Computed values

formula, symmetry, case, experiment, functional, remark, result
rock-salt lead monotelluride, -, -, volume 33.90 Å³/atom (diffraction), DFT-PBEsol, -, volume 33.4 Å³ per atom
alpha-titanium, "P6_3/mmc, #194", (0001) in-plane biaxial strain of -1.6%, -, SevenNet-l3i5 (machine-learned potential), -, lowest optical phonon at the zone centre (negative if imaginary) 86.23 cm⁻¹
alpha-elemental tin, "Fd-3m, #227", -, volume 34.19 Å³/atom (diffraction), PET-OMat-S (machine-learned potential), -, volume 36.8 Å³ per atom
HfMoVC2, R3m, -, -, SevenNet-0 (machine-learned potential), -, shear modulus (Hill average) 74.16 GPa; Young's modulus (Hill average) 202.0 GPa; elastic constant C11 338.9 GPa; elastic constant C12 177.8 GPa; elastic constant C13 192.2 GPa; elastic constant C33 405.2 GPa
ZrTaNb2N4, "P4mm, #99", -, -, DFT-PBEsol, -, bulk modulus 318 GPa
titanium(II) selenide, "P-6m2, #187", -, TiSe (P63/mmc): volume 17.06 Å³/atom (diffraction), PW91, -, volume 17.7 Å³ per atom
TiCuAl, I4mm, -, -, PET-OMat-S (machine-learned potential), -, bulk modulus 123 GPa
Hf2WCN2, "P3m1, #156", -, -, DFT-PBE, -, formation energy -0.85 eV per atom
rock-salt hafnium monoboride, -, -, -, DFT (r2SCAN), -, electron-phonon coupling constant λ 0.473; electrons' mean free path at 300 K 8.047 nm
half-Heusler lithium zinc arsenide, "F-43m, #216", -, -, r²SCAN+D3(BJ), -, volume 16.8 Å³ per atom
Be, P63/mmc, -, -, DFT (r2SCAN), -, "resistivity times mean free path, ρλ (along c) 23.33 10⁻¹⁶ Ω m²"
KYTe2, "R-3m, #166", -, -, DFT-PBEsol, without LO-TO splitting, highest zone-center phonon 182 cm⁻¹